Simulation summary

r²SCAN gives Sr8Cu8O17 [C2/m] a bulk modulus (K) of 116 GPa. As measured, Sb2Se3 (Pnma) has a bulk modulus of 30 GPa (powder, pressure-volume equation of state). r2SCAN+rVV10 predicts that Sb2Se3 [R-3c] has a bulk modulus (K) of 23.1 GPa. r2SCAN+rVV10 predicts that Ba2InAlTe5 [Cmc21] has a bulk modulus (K) of 31.7 GPa. r²SCAN gives Ti6PdGe [Pm-3, cubic] a bulk modulus (K) of 135 GPa.